AgLiTa2O6 in Cmmm was studied in MACE-MPA-0+D3(BJ) (machine-learned potential), where its G_VRH equals 92.39 GPa, its VRH Young's modulus equals 233.8 GPa, its νH equals 0.265, its longitudinal wave velocity of the polycrystalline aggregate equals 6.031 km s⁻¹, its transverse wave speed cT in a polycrystalline solid equals 3.409 km s⁻¹ and its θD from elastic constants equals 493.6 K.
ZrHg3 in Pm-3m was studied in PET-MAD-S 1.6 (machine-learned potential), where its V/N equals 21.6 Å3/atom. In the lab, ZrHg3 (Pm-3m) shows a volume of 20.79 Å³/atom (diffraction).
EuLaB12 in P4/mmm was studied in PBE+U, where its formation energy per atom equals -0.51 eV per atom.
KLaMg2O4 in P4/mmm (+3% biaxial strain in the (001) plane) was studied in PET-OMat-S (machine-learned potential), where its strain energy Es equals 23.07 meV per atom and its average of the two in-plane principal stresses (tension taken as positive) equals 7.758 GPa.
CdF2 in P42/mnm (ε_biax = -2.4% in the (001) plane) was studied in GGA-PBEsol, where its cell parameter a equals 4.997 angstrom, its lattice parameter c equals 3.603 angstrom, its ρ equals 5.551 g/cm^3, its mean NN distance equals 2.186 angstrom, its minimum distance from Cd to its nearest neighbors equals 2.186 angstrom and its longest Cd bond length in the first coordination shell equals 2.250 angstrom. Experimentally, unstrained CdF2 (Fm-3m) has a density of 6.33 g/cm³ (298 K).
ordered PbGe0.5Si0.5 in C2/m (keeping the Sn2GeSi lattice) was studied in GGA-PBE, where its mean NN distance equals 2.524 angstrom and its Pb-site bond length averaged over the 4 nearest neighbours equals 2.836 angstrom.
Within HSE, MgZn3S3Te in P3m1 (+3% uniaxial strain along [11-20]) is found to have a theoretical bandgap energy of 1.24 eV.
Within MACE-MPA-0 (machine-learned potential), CdPbS2 in P-4m2 is found to have a V/N of 30.9 Å3/atom.